## monoclinic SrTa2O6 [C2/m]
r²SCAN results
remark: without LO-TO splitting
top optical phonon: 859 cm⁻¹

## triclinic CuHg2AlTeS3 [P1]
r²SCAN results
density: 6.198 g/cm³
mean distance to the nearest neighbour: 2.390 Å
lattice constant a: 5.810 Å
lattice constant b: 5.849 Å
lattice constant c: 6.914 Å
mean distance from the Al site to its 4 nearest neighbours: 2.360 Å

## hexagonal ScPd2Ga [P6_3/mmc]
PBEsol+DMFT results
calculated band gap: 0.0 eV

## monoclinic OsSbS [P2_1/c]
PBEsol results
calculated band gap: 1.1 eV
experiment: band gap = 1.2 eV (powder, 300 K, handbook value)

## tetragonal B2NP [P-4m2], ε_biax = -1% in the (001) plane
AK13 results
calculated band gap: 1.3 eV

## cubic ScCu4In [F-43m], uniaxial ε_[001] = +2.4%, ε⊥ = 0
r²SCAN results
density of states within about 0.2 eV of the Fermi level: 0.102 states/eV per atom
energy relative to the unstrained cell: 4.946 meV/atom
uniaxial stress, positive in tension: 4.467 GPa

## rocksalt KF, ε_biax = +1.6% in the (111) plane
SCAN results
energy relative to the unstrained cell: 1.208 meV/atom
mean in-plane stress, positive in tension: 0.792 GPa

## hexagonal Zr2VC [P-6m2]
LDA results
density of states within about 0.2 eV of the Fermi level: 1.208 states/eV per atom

## ZnB2SiO6 [R-3]
MACE-MPA-0 (machine-learned potential) results
lowest optical phonon at the zone centre (negative if imaginary): 163.7 cm⁻¹

## chalcopyrite MgSiN2
DD-RSH-CAM results
calculated band gap: 5.7 eV
experiment: MgSiN2 (Pna21): band gap = 5.6 eV (X-ray emission and absorption)

## VFeSb [F-43m]
PBEsol results
lattice constant a: 5.722 Å
density: 8.101 g/cm³
mean distance to the nearest neighbour: 2.478 Å
shortest distance from V to its first shell of neighbours: 2.478 Å
longest distance from V to its first shell of neighbours: 2.478 Å
experiment: a = 5.826 Å (polycrystal, 300 K, powder XRD)

## cubic VCu3 [Pm-3m], constrained to the VIr3 lattice
HSE06 results
lowest optical phonon at the zone centre (negative if imaginary): 143.0 cm⁻¹